Computed values

In2Ga3AlN6 in Pm, ε_biax = +0.75% in the (001) plane by PBE -> lattice constant a 5.776 angstrom, b-axis lattice constant 3.336 angstrom, c lattice constant 8.163 angstrom, theoretical density 5.805 g/cm^3, ⟨dNN⟩ 1.982 angstrom, shortest In–X distance (X in the first shell) 2.111 angstrom
GeNi2O4 in Fd-3m by PBEsol -> theoretical density 6.078 g/cm^3, ⟨dNN⟩ 1.875 angstrom, lattice constant a 8.219 angstrom [lab value: a = 8.221 Å (spinel)]
stannic sulfide, sheet, uniaxial strain εxx = -1.6%, x ∥ shortest lattice vector by PBE -> ionization potential 6.72 eV
SnGeSb4Se8 in Cm by HSE06@PBE -> calculated VBM–CBM gap 0.38 eV
InCd3 in Pm-3m by PBEsol -> elastic stiffness constant C44 1.53 GPa, Poisson's ratio νH in the Hill approximation 0.447
Pb2Zn2TeSe3 in Fmm2 by PBE (remark: doubtful) -> harmonic mean of the directional hole effective masses 1.350 m_0
WMoAl10 in P312, ε_biax = +2% in the (0001) plane by EAM (force field) -> cell volume per atom 17.4 Å3/atom
MgZnO2 in P3m1, P3m1-ordered, unlike-pair fraction 17% by r2SCAN0 (remark: doubtful: it includes the strain energy of another functional's geometry) -> energy measured from that of the P3m1 ordering with an unlike-pair fraction of 33% 2.060 meV per atom
MoSSe in P-6m2 by GW (G₀W₀@PBE) -> calculated Eg^dir 1.394 eV
WMoGe2Si2 in Amm2 by PBE -> lattice constant a 9.289 angstrom, b-axis lattice constant 4.644 angstrom, c lattice constant 8.077 angstrom, theoretical density 9.174 g/cm^3, ⟨dNN⟩ 2.637 angstrom
monoclinic HfO2 in P21/c by PBE -> theoretical density 9.847 g/cm^3, ⟨dNN⟩ 2.094 angstrom, lattice constant a 5.167 angstrom, b-axis lattice constant 5.217 angstrom, c lattice constant 5.343 angstrom, angle β between the conventional lattice vectors a and c 99.73 deg [lab value: density 10050 kg/m³ (monoclinic), a = 5.117, b = 5.175, c = 5.291 Å (on the paper's own axes)]
Al3Nb3As8 in P-6 by PET-OMat-S (machine-learned potential) -> cell volume per atom 25.2 Å3/atom
fcc nickel by r2SCAN -> density of states N(E) averaged over approximately EF ± 0.2 eV 1.263 states/eV per atom, Fermi-surface average of vF 3.464 10⁵ m/s, spin polarization P close to the Fermi level -77.60 %, maximum spin magnetic moment on a single atom 0.758 μ_B [lab value: ordered moment 0.62 μB (for Ni, neutron scattering)]
Ir2Co3Al5 in P-6m2 by PET-OMat-S (machine-learned potential) (remark: without LO-TO splitting) -> highest Γ-point phonon frequency 309 cm⁻¹
Mo3TlN in Pm-3m by PBE -> theoretical density 11.35 g/cm^3, ⟨dNN⟩ 2.273 angstrom, lattice constant a 4.199 angstrom, Mo-site bond length averaged over the 2 nearest neighbours 2.099 angstrom
KLaHf2O6 in Fm-3m, at 9 GPa by r2SCAN -> calculated Eg^dir 3.442 eV
Sc2Ge2Te5 in P-3m1, +4.5% biaxial strain in the (0001) plane, other dimensions held by GLLB-SC -> calculated VBM–CBM gap 1.33 eV
FePtPdNi in Pmmm, ε_biax = +1.5% in the (010) plane by LAK -> density of states N(E) averaged over approximately EF ± 0.2 eV 0.528 states/eV per atom, Fermi-surface average of vF 4.344 10⁵ m/s, spin polarization P close to the Fermi level -60.41 %, maximum spin magnetic moment on a single atom 3.484 μ_B
InBSb2 in P3m1, ε_biax = +0.8% in the (11-20) plane by MACE-MPA-0 (machine-learned potential) -> cell volume per atom 26.4 Å3/atom
MgCdZn3O5 in R3m, ε_biax = -3% in the (10-10) plane by PBE -> lattice constant a 3.384 angstrom, c lattice constant 40.11 angstrom, theoretical density 5.347 g/cm^3, ⟨dNN⟩ 1.988 angstrom, shortest Cd–X distance (X in the first shell) 2.147 angstrom, d_max from Cd to its first coordination shell 2.207 angstrom
Mn2ZnCuIn8 in P422 by PBE -> net magnetization 0.01 μ_B/atom
Ti2CNb in R-3m, pressure: 2 GPa by r2SCAN -> density of states N(E) averaged over approximately EF ± 0.2 eV 0.935 states/eV per atom, Fermi-surface average of vF 2.955 10⁵ m/s
In3NTe3 in P-62m by PET-OMat-S (machine-learned potential) -> cell volume per atom 27.4 Å3/atom
CaHgI3 in R3c by PBE+D3(BJ) -> density of states N(E) averaged over approximately EF ± 0.2 eV 0.466 states/eV per atom
SnTa2CGe2 in I-4m2 by PET-OMat-S (machine-learned potential) -> lowest optical phonon frequency at Γ (imaginary shown as negative) 38.16 cm⁻¹
α-sodium aluminum dioxide in R-3m by PBE -> direction-averaged optical dielectric constant 2.972, orientationally averaged refractive index in the long-wavelength limit 1.724 [lab value: NaAlO2 (Pna21): refractive index 1.566 (at 589 nm)]
rock-salt ZrN in Fm-3m, -1.5% biaxial strain in the (001) plane by PBEsol -> density of states N(E) averaged over approximately EF ± 0.2 eV 0.328 states/eV per atom, Fermi-surface average of vF 10.23 10⁵ m/s
lead zirconate titanate 50/50 in Pmm2, ε_biax = +0.5% in the (001) plane by HSE06 -> calculated VBM–CBM gap 3.44 eV
dicesium carbonate in P63/mcm by r2SCAN -> theoretical density 4.386 g/cm^3, ⟨dNN⟩ 1.913 angstrom, lattice constant a 6.110 angstrom, c lattice constant 7.630 angstrom, Cs-site bond length averaged over the 6 nearest neighbours 3.134 angstrom [lab value: Cs2CO3 (monoclinic, P21/c): density 4.24 g/cm³ (298 K)]
TiMoN2 in P-6m2 by PBEsol -> bulk modulus K 332 GPa
TiMoAlC in P-3m1, +3% biaxial strain in (0001), no Poisson relaxation by PET-OMat-S (machine-learned potential) -> E_strained − E_unstrained 27.14 meV per atom, avg. in-plane stress (+ = tension) 10.02 GPa
TiNbCo4Al2 in Pmm2 by PW91 -> calculated VBM–CBM gap 0.00 eV